Calculated properties

Crystal; Symmetry; Case; Functional; Remark; Result; expt.
Rb4O8I3Cl; Imm2, #44; -; MACE-MPA-0 (machine-learned potential); -; "polycrystalline transverse sound velocity 1.506 km s⁻¹; Debye characteristic temperature from elastic data 175.8 K"; -
Al2Ga3N2P3; Cm, #8; V_Ga^0 center (site 1 of 3), pure-element reservoirs, 30-atom supercell; r2SCAN+rVV10; -; energy of formation 3.81 eV; -
Y8C3NS4; R-3m; Te substituting for S (site 2 of 2), 1 in 8; DFT (PBEsol); -; average DOS within approximately ±0.4 eV of the Fermi level 0.152 states/eV per atom; -
Al2Pt4ScY; P-6m2, #187; Ni_Al center, sublattice concentration 1/8; HSE06 hybrid DFT; doubtful; energy of substitution 2.18 eV; -
Zn3Cd3S2Se4; Pm, #6; P_S center (next to 2 Cd and 2 Zn), sublattice concentration 1/4; r2SCAN meta-GGA; -; "unit-cell parameter a 7.056 Å; b 4.088 Å; c 10.20 Å; ⟨d⟩ from the doped site to its 4 NNs 2.400 Å; relative change in volume per atom 0.037 %"; -
CaSr2BaO4; P4/mmm, #123; -; rSCAN; -; calculated energy band gap 2.78 eV; -
Ga8Pt6Ge; R-3, #148; Fe_Pt center, sublattice concentration 1/12; r2SCAN meta-GGA; -; "unit-cell parameter a 7.280 Å; c 15.86 Å; ⟨d⟩ from the doped site to its 11 NNs 2.624 Å; relative change in volume per atom -1.804 %"; -
LaMg2As2; P-3m1, #164; (11-20) face, 10.9-Å-thick slab; HSE06 hybrid DFT; -; calculated energy band gap 0.00 eV; -
Cu12W2Zn; C2/m, #12; -; HSE06 hybrid DFT; -; calculated energy band gap 0.00 eV; -
AuZnGe; F-43m; (110) surface, 6.4 Å film; HSE06 hybrid DFT; doubtful: it includes the strain energy of another functional's geometry; surface energy σ 0.82 J m-2; -
Pt4Pd5In4; P-1; -; DFT (PBEsol); -; average DOS within approximately ±0.4 eV of the Fermi level 0.437 states/eV per atom; -
HgSb2Se2Cl2; C2/m, #12; -; DFT (PBEsol); -; mean interatomic distance between selenium and its 3 nearest neighbouring atoms 2.733 Å; -
Ta3Te5Se; Cm, #8; -; rVV10; -; formation energy per atom -0.35 eV per atom; -
Sr8Pd5Au; I-4; neutral Au-on-Pd antisite (site 2 of 2), 28-atom cell; rev-vdW-DF2; -; average DOS within approximately ±0.4 eV of the Fermi level 0.490 states/eV per atom; -
Mn2CrSi; P4/mmm, #123; (110) face, 5.9-Å-thick slab; DFT (PBEsol); doubtful; "average DOS within approximately ±0.2 eV of the Fermi level 0.860 states/eV per atom; spin polarisation in the vicinity of the Fermi level -58.85 %; largest local spin magnetic moment μ_spin 1.728 μ_B"; -
Al4Mn3; I4/mmm, #139; Re_Mn center (8-fold site), sublattice concentration 1/15; DFT (PBEsol); -; "average DOS within approximately ±0.4 eV of the Fermi level 0.682 states/eV per atom; spin polarisation in the vicinity of the Fermi level -30.44 %; total spin magnetic moment of the cell 2.773 μ_B; largest local spin magnetic moment μ_spin 1.105 μ_B"; -
LiO3 (lithium ozonide); Imm2, #44; (010) face, 5.0-Å-thick slab; HSE06 hybrid DFT; -; work function Φ 6.67 eV; -
W2S3Te; -; vanadium substituting for W (next to 5 S and 1 Te) in a sheet, sublattice concentration 1/12; r2SCAN meta-GGA; -; energy of substitution -0.25 eV; -
ZnHgTe2; Pmn2_1, #31; (100) face, 8.9-Å-thick slab; DFT (PBEsol); -; surface energy σ 0.23 J m-2; -
CaBa3Ge2O8; P-3m1, #164; Cl_O center (2-fold site), sublattice concentration 1/16; GW (G₀W₀@r2SCAN); -; calculated gap between the highest occupied and lowest unoccupied levels 2.601 eV; -
Zn3Ni2Ti2; R-3m, #166; Mn_Ni center, sublattice concentration 1/8; HSE12; -; average DOS within approximately ±0.4 eV of the Fermi level 0.349 states/eV per atom; -
Hg3Eu; P6_3/mmc, #194; (0001) face, 10.1-Å-thick slab; HSE06 hybrid DFT; "not the ground state; doubtful: it includes the strain energy of another functional's geometry"; surface energy σ 0.41 J m-2; -
RaGaAs; P3m1; (11-20) surface, 13.1 Å film; HSE06 hybrid DFT; -; valence band maximum below the vacuum level 3.03 eV; -
HfNbSn; I4/mmm; (001) surface, 22.7 Å film; HSE06 hybrid DFT; -; average DOS within approximately ±0.2 eV of the Fermi level 0.303 states/eV per atom; -
Ga8Cu3Pd2; Cmmm, #65; (010) face, 12.3-Å-thick slab; HSE06 hybrid DFT; doubtful; average DOS within approximately ±0.2 eV of the Fermi level 0.223 states/eV per atom; -
Zn7AuPt2; P3m1, #156; (11-20) face, 6.4-Å-thick slab; r2SCAN+D3(BJ)-ATM+SOC; doubtful: it includes the strain energy of another functional's geometry; surface energy σ 1.16 J m-2; -
CrLiGe2O6; C2/c, #15; -; DFT (PBEsol); -; largest local spin magnetic moment μ_spin 2.433 μ_B; CrLiGe2O6 (P21/c): ordered moment = 2.33 μB (for Cr)
AlPtTh; P31m, #157; V_Pt^0 center (6-fold site), pure-element reservoirs, 54-atom supercell; r2SCAN+SOC; doubtful: it includes the strain energy of another functional's geometry; energy of formation 4.53 eV; -
PtHf6Se2; P-62m, #189; -; DFT (PBEsol); without LO-TO splitting; top zone-centre optical mode 198 1/cm; -
Mn2Ca2P2N; C2/m, #12; (010) face, 3.7-Å-thick slab; DFT (PBEsol); -; surface energy σ 1.63 J m-2; -
In3Pt2La3; P-62m, #189; -; PET-OMat-S (machine-learned potential); -; "C44 30.71 GPa; VRH Poisson's ratio 0.332; polycrystalline P-wave velocity 3.259 km s⁻¹; polycrystalline transverse sound velocity 1.633 km s⁻¹; Debye characteristic temperature from elastic data 182.1 K"; -
LaZn3Si; I4mm; (100) surface, 4.2 Å film; r2SCAN meta-GGA; -; "nearest-neighbor distance averaged over all atoms 2.587 Å; film thickness measured between the outermost atomic centers 2.551 Å; minimum interatomic distance 2.443 Å"; -